First-principles data

Mg2EuAs2 in P-3m1, -1.5% biaxial strain in the (0001) plane, other dimensions held
functional: PBEsol+D3(BJ)+U
net magnetic moment: 1.4 μB per atom

Co-Pd-Ni compound CoPdNi4 in P3m1
functional: r2SCAN
net magnetic moment: 0.9 μB per atom

SrGdO4 in Cm
functional: PBEsol
remark: doubtful: the cells may be in different spin or electronic states, so their differences needn't come from the stated change
net magnetic moment: 1.0 μB per atom

L21 Co2MnSi, +4.5% biaxial strain in the (110) plane, other dimensions held
functional: WC
net magnetic moment: 1.3 μB per atom
lab value: unstrained Co2MnSi (L2_1 Heusler, Fm-3m): saturation moment per atom = 1.242 μB (5 K, SQUID magnetometry)

manganese germanide Mn3Ge in I4/mmm, +1% biaxial strain in the (100) plane
functional: EV93
remark: not the ground state
net magnetic moment: 1.2 μB per atom
lab value: unstrained Mn3Ge (D0_22, I4/mmm): saturation moment per atom = 0.23 μB (298 K, composition Mn3.4Ge)

cadmium iron silicide Cd2Fe3Si in R-3m, +2.4% biaxial strain in the (0001) plane
functional: mBEEF
net magnetic moment: 1.2 μB per atom

manganese telluride MnTe in Cmc2_1, +2.4% biaxial strain in the (100) plane, other dimensions held
functional: PBEsol
net magnetic moment: 0.0 μB per atom

iron gallium silicide Fe3GaSi2 in P6/mmm, +1.6% biaxial strain in the (0001) plane
functional: r2SCAN
net magnetic moment: 0.0 μB per atom

Mo3S4Se2 in P3m1, on the lattice of Zr3S4Se2
functional: HSE06
net magnetic moment: 0.7 μB per atom

copper chloride CuCl3 in C2/m
functional: PBEsol+SOC
net magnetic moment: 0.0 μB per atom

Fe2Pb2OS2F2 in I4/mmm, -1% biaxial strain in the (001) plane
functional: HISS
net magnetic moment: 0.9 μB per atom

CuMoO4-III in P-1
functional: HSE06
remark: not the ground state
net magnetic moment: 0.2 μB per atom

Ca2IrNi in R3m
functional: rVV10
net magnetic moment: 0.0 μB per atom

Ta-Al-Co compound Ta2AlCo5 in C222, -1.2% uniaxial strain along [100]
functional: OFR2
net magnetic moment: 0.3 μB per atom

Zr2VMn in R-3m
functional: optB86b-vdW
net magnetic moment: 0.0 μB per atom

Co-In compound Co2In3 in P-3m1
functional: LDA
net magnetic moment: 0.2 μB per atom

full-Heusler Co2TiGe, on the lattice of TiCo2Si
functional: PBEsol+SOC
net magnetic moment: 0.5 μB per atom
lab value: unstrained Co2TiGe (Fm-3m): saturation moment per atom = 0.4975 μB (polycrystal, 2 K, SQUID-VSM saturation magnetization)

strontium vanadium oxide SrVO2 in C2/m
functional: HSE06
net magnetic moment: 0.0 μB per atom

DyHBr2 in P6_3/mmc
functional: rVV10
net magnetic moment: 1.2 μB per atom

Mn-Pd compound MnPd2 in C2/m
functional: r2SCAN
remark: not the ground state
net magnetic moment: 1.6 μB per atom

quaternary Heusler SnNiCoMn, -1% biaxial strain in the (001) plane
functional: PBEsol+SOC
net magnetic moment: 1.2 μB per atom
lab value: unstrained SnNiCoMn (F-43m): saturation moment per atom = 1.2 μB (5 K, magnetisation isotherm to 50 kOe)

ZrHfFe2Mn2Si4 in C222, +5.4% shear strain between [010] and [001]
functional: r2SCAN
net magnetic moment: 1.0 μB per atom

Ba2MnO3 in Immm, on the lattice of Sr2MnO3
functional: HSEsol
net magnetic moment: 0.5 μB per atom

cobalt aluminum germanide Co5Al4Ge in P4/mmm
functional: PBEsol+SOC
net magnetic moment: 0.1 μB per atom

CrGeS2 in R-3m, on the lattice of CrSnS2
functional: LDA
net magnetic moment: 0.7 μB per atom

cerium silver germanide CeAgGe in P6_3mc
functional: PBEsol
net magnetic moment: 0.3 μB per atom

rhombohedral FeBiO3 in R3c, +2% biaxial strain in the (10-10) plane
functional: r2SCAN+rVV10
net magnetic moment: 0.0 μB per atom
lab value: FeBiO3 (perovskite): saturation moment per atom = 0.01 μB (in a saturating field, 5 K, weak ferromagnetism of canted antiferromagnet, epitaxial film, SQUID magnetometry)

Mn-Co-Pt compound MnCo5Pt2 in I4/mmm
functional: PBEsol
net magnetic moment: 1.4 μB per atom

Y6Co4NiPd in I4/mmm, +2.4% uniaxial strain along [100]
functional: optB88-vdW
net magnetic moment: 0.2 μB per atom

iron boride FeB in Cmcm, +1.2% biaxial strain in the (001) plane
functional: PBEsol
net magnetic moment: 0.6 μB per atom
lab value: unstrained FeB (FeB type, Pnma): saturation moment per atom = 0.56 μB (bulk magnetic measurements)

L12 Fe3Pt in Pm-3m
functional: LDA
net magnetic moment: 2.0 μB per atom
lab value: saturation moment per atom = 2.2 μB (Cu3Au (L1_2) type, ordered, extrapolated to 0 K, magnetization)

CuNiH3 in Pm-3m, on the lattice of LiNiH3
functional: WC
net magnetic moment: 0.0 μB per atom